Calculated properties

With PBEsol, we obtain for α-tungsten diphosphide (biaxially strained by -1% in the (100) plane) a mean atomic volume of 14.2 Å³ per atom. Measurements on unstrained WP2 (C2/m) find a volume of 14.60 Å³/atom (diffraction).

Calculations on aluminium arsenide (AlAs) (under 6 GPa) with MACE-MPA-0 (machine-learned potential) yield a mean atomic volume of 22.0 Å³ per atom. In the lab, AlAs (F-43m) at ambient pressure shows a volume of 22.67 Å³/atom (diffraction).

Calculations on Rb2NaBiF6 (P4/mmm) with PBEsol yield a mean atomic volume of 19.2 Å³ per atom. Experimentally, Rb2NaBiF6 (Fm-3m) has a volume of 18.24 Å³/atom (diffraction).

With PET-MAD-S 1.6 (machine-learned potential), we obtain for La2Pd3IrGa4 (P4mm) a mean atomic volume of 19.4 Å³ per atom.

With PBEsol, we obtain for WMoRuO9 (P4mm) (+1% biaxial strain in the (110) plane) a mean atomic volume of 13.6 Å³ per atom.

Calculations on AsGaSe2Te (R3m) with r2SCAN+D3(BJ) yield a mean atomic volume of 24.2 Å³ per atom.

With PBE, we obtain for ErMn10P2 (Immm) a mean atomic volume of 12.0 Å³ per atom.

With PET-OMAD-S (machine-learned potential), we obtain for MgAg2Au (Fm-3m) a mean atomic volume of 17.0 Å³ per atom.